First-principles data

compound; symmetry; system; functional; remark; result; experiment
FeCo3; #139; (100) face, slab thickness = 8.7 Å; DFT (PBEsol); -; surface energy γ 2.92 J m-2; -
In2Ga2N3As; #156; (11-20) face, slab thickness = 5.3 Å; DFT (PBEsol); -; VBM depth below vacuum 5.14 eV; -
TiMo3; -; (010) slab, ~9 Å thick ({110} of the parent cubic lattice), outermost Ti replaced by Nb; HSE12s+SOC; -; work function Φ 4.59 eV; -
Ni7RhPd2; #5; -; DFT (r2SCAN); -; calculated energy gap 0.00 eV; -
Hf3Sn2Se5Te5; #1; neutral vacant tellurium site (VTe) (site 3 of 5), 30-atom simulation cell, with respect to the elemental phases; optB88-vdW; doubtful: it includes the strain energy of another functional's geometry; ΔEf 1.97 eV; -
Y2TeS; P63/mmc; (11-20) surface, 10.0 Å film; hybrid DFT (HSE06); -; DOS near EF (about ±0.2 eV) 0.489 states/eV per atom; -
BaMgF4; #63; (010) face, slab thickness = 21.6 Å; DFT (r2SCAN); -; electron affinity χ 1.04 eV; -
MoMn2Ga; #123; -; TM; doubtful; magnetic moment 1.26 μB per atom; -
Sn3O4; #14; platinum substitutional on tin (PtSn) (6-fold site), 1 of 12 replaced; MACE-MPA-0 (machine-learned potential); doubtful: it includes the strain energy of another functional's geometry; substitution energy 3.88 eV; -
HNiOCl; #186; (11-20) face, slab thickness = 5.0 Å; HISS; -; VBM depth below vacuum 8.22 eV; -
B2 FeAl; -; -; v2-sregTM; -; "DOS near EF (about ±0.4 eV) 1.098 states/eV per atom; spin polarization ratio near the Fermi energy -68.67 %; maximum local spin moment 0.689 μ_B"; ordered moment 0 μB (for Fe)
ordered Ge1.5Si2.5C3; #1; boron substitutional on carbon (BC) (site 6 of 6), 1 of 12 replaced; DFT (PBEsol); doubtful; substitution energy -0.41 eV; -
Au3Cu8; #12; neutral vacant copper site (VCu) (site 3 of 4), 33-atom supercell, Au-rich conditions; hybrid DFT (HSE06); doubtful: it includes the strain energy of another functional's geometry; ΔEf 0.75 eV; -
BaPd2Ga; #194; (10-10) face, slab thickness = 7.6 Å; hybrid DFT (HSE06); doubtful; DOS near EF (about ±0.2 eV) 0.524 states/eV per atom; -
MgIrZn; -; (110) slab, ~9 Å thick; WC; -; DOS near EF (about ±0.2 eV) 0.592 states/eV per atom; -
GaS2; #2; nanosheet, 3 ML; r2SCAN+D3(BJ); -; electron effective mass m* 0.36 m0; -
HfZrNiGeSi; Cm; -; DFT (PBEsol); -; E_f -0.91 eV atom⁻¹; -
Sc3NiC4; #71; -; hybrid DFT (HSE06); doubtful: it includes the strain energy of another functional's geometry; E_f -0.53 eV atom⁻¹; -
ordered Ta0.5Nb0.5FeCoGa; #115; -; MS2; -; magnetic moment 0.25 μB per atom; -
Ti3Nb2; #139; (001) face, slab thickness = 21.8 Å; hybrid DFT (HSE06); -; DOS near EF (about ±0.2 eV) 1.296 states/eV per atom; -
HfNb2Mo; #216; zirconium substitutional on hafnium (ZrHf), 1 of 8 replaced; hybrid DFT (HSE06); -; DOS near EF (about ±0.4 eV) 1.164 states/eV per atom; -
ordered InAs0.5Sb0.5; #122; -; hybrid DFT (HSE06); -; cell volume per atom 31.6 Å³ per atom; -
ErIr2Si2; #139; neutral vacant erbium site (VEr), 25-atom simulation cell, with respect to the elemental phases; PET-OMat-S (machine-learned potential); -; ΔEf 3.91 eV; -
zinc-blende GaAs; #216; antimony substitutional on gallium (SbGa), 1 of 16 replaced; SevenNet-0+D3(BJ) (machine-learned potential); -; substitution energy 1.29 eV; -